DFT-r2SCAN predicts that SrCa2AsN (Pnma) has a calculated smallest direct band-gap energy E_g,dir of 0.96 eV.

DFT-HSE06 predicts that BeNH2Br (C2221) has a calculated smallest direct band-gap energy E_g,dir of 6.34 eV.

DFT-HSE06 predicts that BaZr(BO3)2 (R-3) has a calculated smallest direct band-gap energy E_g,dir of 6.16 eV, a volumetric mass density of 4.35 g/cc and a formation energy ΔE_cp relative to the most competing phases of -25 meV per atom.

DFT-HSE06 gives BaCsAsP6 (P1) a calculated smallest direct band-gap energy E_g,dir of 2.47 eV.

Experimentally, MgAl2S4 (Pnma) has an optical gap of 4.33 eV (at 13 K, by optical absorption, on a single crystal). DFT-HSE06 gives MgAl2S4 (magnesium thioaluminate) (Imma) a calculated smallest direct band-gap energy E_g,dir of 2.56 eV.

DFT-PBE predicts that AlKSbCl7 (R3) has a calculated smallest direct band-gap energy E_g,dir of 4.21 eV.

DFT-HSE06 predicts that Ag3La3Sb4 (I-43d) has a calculated smallest direct band-gap energy E_g,dir of 0.90 eV.

DFT-PBE predicts that SnPtSe (Pca21) has a calculated smallest direct band-gap energy E_g,dir of 0.46 eV.

DFT-HSE06 predicts that Mg2AlTaN4 (P2/m) has a calculated smallest direct band-gap energy E_g,dir of 1.60 eV, a volumetric mass density of 6.59 g/cc and a formation energy ΔE_cp relative to the most competing phases of 93 meV per atom.

r2SCANh predicts that TiHfCa2O6 (R3) has a calculated smallest direct band-gap energy E_g,dir of 5.34 eV, a volumetric mass density of 5.26 g/cc and a formation energy ΔE_cp relative to the most competing phases of 49 meV per atom.

DFT-HSE06 predicts that TiP2S6 (R3) has a calculated smallest direct band-gap energy E_g,dir of 2.28 eV.

DFT-HSE06 predicts that Bi2Au3Rb3 (R-3m) has a calculated smallest direct band-gap energy E_g,dir of 1.62 eV.

r2SCANh gives Ba2InNbO6 (Fm-3m) a calculated smallest direct band-gap energy E_g,dir of 4.99 eV, a volumetric mass density of 6.76 g/cc and a formation energy ΔE_cp relative to the most competing phases of -65 meV per atom.

DFT-r2SCAN gives cubic anhydrous ammonia a calculated smallest direct band-gap energy E_g,dir of 4.97 eV.

DFT-HSE06 predicts that C2N4Cl4 (P-1) has a calculated smallest direct band-gap energy E_g,dir of 2.92 eV.

r2SCANh predicts that CaKSb (Pnma) has a calculated smallest direct band-gap energy E_g,dir of 2.61 eV, a volumetric mass density of 3.08 g/cc and a formation energy ΔE_cp relative to the most competing phases of -70 meV per atom.

r2SCAN+rVV10 predicts that zircon thorium orthogermanate has a calculated smallest direct band-gap energy E_g,dir of 4.84 eV.

HSEsol gives PtK2As2 (Cmcm) a calculated smallest direct band-gap energy E_g,dir of 1.07 eV, a volumetric mass density of 5.12 g/cc and a formation energy ΔE_cp relative to the most competing phases of -30 meV per atom.

DFT-HSE06 predicts that AcAsTe (Pnma) has a calculated smallest direct band-gap energy E_g,dir of 0.53 eV.

DFT-PBEsol gives CsLiAu2S2 (Cmme) a calculated smallest direct band-gap energy E_g,dir of 1.71 eV.

DFT-HSE06 predicts that Zn4RbSbAs2 (R-3m) has a calculated smallest direct band-gap energy E_g,dir of 0.62 eV.

DFT-HSE06 predicts that Sc4CoCl5 (C2/m) has a calculated smallest direct band-gap energy E_g,dir of 1.04 eV.

DFT-HSE06 predicts that MoO2H (Pmn21) has a calculated smallest direct band-gap energy E_g,dir of 2.38 eV.

r2SCANh gives InFrSe2 (C2/c) a calculated smallest direct band-gap energy E_g,dir of 2.95 eV, a volumetric mass density of 5.20 g/cc and a formation energy ΔE_cp relative to the most competing phases of -53 meV per atom.

DFT-HSE06 predicts that AgLiO (I4/mmm) has a calculated smallest direct band-gap energy E_g,dir of 3.07 eV.

Measurements on HfBaN2 (P4/nmm) find a smallest direct gap of 2.18 eV (298 K, diffuse reflectance). DFT-HSE06 gives HfBaN2 (P4/nmm) a calculated smallest direct band-gap energy E_g,dir of 2.36 eV, a volumetric mass density of 7.99 g/cc and a formation energy ΔE_cp relative to the most competing phases of -126 meV per atom.

DFT-HSE06 gives AgSrSb (P63/mmc) a calculated smallest direct band-gap energy E_g,dir of 0.89 eV.

DFT-HSE06 predicts that Bi2Pb2Te4S (P-3m1) has a calculated smallest direct band-gap energy E_g,dir of 0.96 eV.

DFT-HSE06 gives BAsO3 (R3) a calculated smallest direct band-gap energy E_g,dir of 6.16 eV.

DFT-HSE06 predicts that BeB2O4 (Cc) has a calculated smallest direct band-gap energy E_g,dir of 9.85 eV, a volumetric mass density of 3.18 g/cc and a formation energy ΔE_cp relative to the most competing phases of 30 meV per atom.

DFT-HSE06 gives ZnSrOSe (P63mc) a calculated smallest direct band-gap energy E_g,dir of 3.26 eV.

DFT-r2SCAN predicts that low-temperature orthorhombic lanthanum copper oxide has a calculated smallest direct band-gap energy E_g,dir of 0.99 eV.